First-principles data

With DFT (PBEsol), we obtain for zincblende BSb a mean atomic volume of 17.9 Å3/atom.
Calculations on ordered SrSe$_{0.75}$S$_{0.25}$ (Pm-3m) with PET-OMAD-S (machine-learned potential) yield a mean atomic volume of 29.0 Å3/atom.
Calculations on ordered BaTe$_{0.25}$S$_{0.75}$ (Pm-3m) with revPBE yield a mean atomic volume of 37.4 Å3/atom.
In experiments on Cs2PdC2 (P-3m1), the volume is 29.02 Å³/atom (diffraction). Calculations on Cs$_{2}$PdC$_{2}$ (P-3m1) with PET-OMAD-S (machine-learned potential) yield a mean atomic volume of 28.2 Å3/atom.
Calculations on rocksalt BaO (pressurized to 6 GPa) with DFT (LDA) yield a mean atomic volume of 19.1 Å3/atom.
When LiCl (Fm-3m) at ambient pressure is measured, the volume is 17.00 Å³/atom (diffraction). With r²SCAN+D3(BJ), we obtain for rocksalt LiCl (Fm-3m) (pressurized to 2.5 GPa) a mean atomic volume of 15.4 Å3/atom.
In the lab, unstrained ScAs (Fm-3m) shows a volume of 20.39 Å³/atom (diffraction). With DFT (PBEsol), we obtain for rocksalt ScAs ((001) biaxial strain, ε = +2.4%) a mean atomic volume of 20.6 Å3/atom.
Calculations on SrSnP (P4/nmm) with DFT (r2SCAN) yield a mean atomic volume of 28.7 Å3/atom.